GFN1-xTB (tight binding) predicts that ordered In0.4Ga0.2Al0.4P (Cm) (ε_biax = -2% in the (001) plane) has a strain-induced change in total energy of 6.646 meV atom⁻¹ and an average in-plane normal stress (+ tensile, − compressive) of -2.335 GPa.
revTPSS gives ordered Hf0.5Zr0.5TaSi2 (Pmm2) a calculated E_g of 0.00 eV.
PBEsol gives Ba2CoCuO6 (P-3m1) (-1.5% [0001] uniaxial strain) an atomic volume of 13.0 Å3/atom.
PET-OMat-S (machine-learned potential) predicts that ordered In0.25Ga0.375Al0.375N (Pm) has an atomic volume of 12.3 Å3/atom.
SCAN predicts that ordered AlP0.5Sb0.5 (R-3m) (remark: doubtful: it includes the strain energy of another functional's geometry) has an E_form of -0.16 eV per atom.
PBE predicts that Pb2BiTaO6 (Pmm2) (remark: doubtful: it includes the strain energy of another functional's geometry) has an E_form of -1.62 eV per atom.
r²SCAN predicts that VO2 (I4/m) has an average DOS within approximately ±0.4 eV of the Fermi level of 0.398 states/eV per atom, a near-E_F spin polarization of 99.94 % and a largest on-site spin moment of 0.844 Bohr magnetons.
PBEsol predicts that NaTaN2 (R-3m) (+4.5% equibiaxial strain in (0001), other strain components zero) has a min. optical phonon freq. at Γ (imag. as negative) of -177.6 cm⁻¹, an orientationally averaged electronic relative permittivity ε_r,∞ of 9.293 and a mean long-wavelength refractive index of 3.048.
SevenNet-l3i5 (machine-learned potential) gives RbKRhF6 (F-43m) (+0.75% [001] uniaxial strain) a strain-induced change in total energy of 0.054 meV atom⁻¹ and a σ (uniaxial, tension positive) of 0.124 GPa.
PBEsol gives theta-TaN an atomic volume of 10.7 Å3/atom. In the lab, TaN (P-6m2) shows a volume of 10.78 Å³/atom (diffraction).
WC predicts that face-centered cubic Pd has a bulk modulus of 203 GPa. In experiments on it, the bulk modulus is 180.8 GPa (300 K).
rigid-ion Morse (force field) gives MgO (Fm-3m) (+2% [111] uniaxial strain) an atomic volume of 9.6 Å3/atom. In experiments on unstrained MgO (Fm-3m), the volume is 9.44 Å³/atom (diffraction).